Calculated properties

GaPO4 (C2221); an optimally tuned hybrid with spin-orbit coupling; computed bandgap 8.8 eV [experimental value: GaPO4 (P3121): band gap 7.1 eV]
Be2CON2 (Pmn2_1); HSE; computed bandgap 1.6 eV
CuBe2P2N5 (C2); HSE; computed bandgap 3.0 eV
Sr2RuO5 (P2_1/c); r²SCAN; computed bandgap 1.2 eV